DFT results

compound & symmetry & system & lab value & functional & remark & result \\
\hline
VCoGe & F-43m & - & - & DFT (r2SCAN) & - & computed band gap Eg 0.93 eV \\
Sr10N4SeS3 & P1 & - & - & DFT-PBEsol & - & volume per atom 24.7 Å^3/atom \\
Sc4PtNi2Al & R-3m & (0001) biaxial strain, ε = -1% & - & DFT (r2SCAN) & - & lattice strain perpendicular to the (0001) planes 0.969 % \\
NbMo2CrN4 & P3m1 & on the lattice of HfMo2CrN4 & - & DFT (r2SCAN) & - & mean nearest-neighbor separation 2.160 Å \\
PdZn8 & I4/mmm & - & - & DFT (LDA) & doubtful: it includes the strain energy of another functional's geometry & ΔEf -0.12 eV atom⁻¹ \\
GaSb & P42/mnm & - & GaSb (zincblende, F-43m): band gap = 0.67 eV (300 K) & AM05 & - & computed band gap Eg 0.00 eV \\
Ti3NbCu2 & P4/mmm & - & - & DFT-PBEsol & - & volume per atom 14.9 Å^3/atom \\
Ti4Mo3 & C2/m & - & - & hybrid DFT (HSE06) & - & DOS within ~0.2 eV of EF 0.803 states/eV per atom \\
GeTe2 (germanium ditelluride) & P2_1/c & - & - & r²SCAN+D3(BJ) & - & ΔEf -0.02 eV atom⁻¹ \\
InAl5N6 & P3m1 & -3% (0001) biaxial strain, out-of-plane dimension fixed & - & DFT (r2SCAN) & - & harmonic mean of the directional hole effective masses 0.810 m0; mean biaxial stress (tension positive) -16.48 GPa \\
Co3Ni3Ge2Si4 & Pm & [100], [010] shear strain component = +2.25% & - & DFT (r2SCAN) & - & computed band gap Eg 0.00 eV \\
Mo2CrPtN & P4/mmm & - & - & MACE-MPA-0 (machine-learned potential) & - & lowest zone-center optical phonon frequency (negative if imaginary) 90.94 cm⁻¹ \\
La2AlInO6 & R-3 & - & - & vdW-DF-cx & doubtful & harmonic mean of the directional hole effective masses 1.536 m0 \\
Co3CuAl4 & P3m1 & - & - & rVV10 & - & volume per atom 13.2 Å^3/atom \\
Ir2Ni4In2C & P4/mmm & - & - & MACE-MPA-0 (machine-learned potential) & - & elastic modulus C44 73.91 GPa; VRH Poisson's ratio 0.351; vL (polycrystal) 4.547 km s⁻¹; isotropic aggregate VS 2.179 km s⁻¹; Debye temperature from elastic constants 309.8 K \\
PbO2 (lead(IV) oxide) & Pnma & - & PbO2 (P42/mnm): volume = 13.88 Å³/atom (diffraction) & DFT-PBEsol & - & volume per atom 13.4 Å^3/atom \\